DFT results

1. α-Li2IrO3 [C2/m]: r2SCAN+D4 μ_spin(Ir) 0.00 Bohr magnetons; vs lab value: ordered moment 0.4 μB (for Ir, 5.9 K, neutron powder diffraction)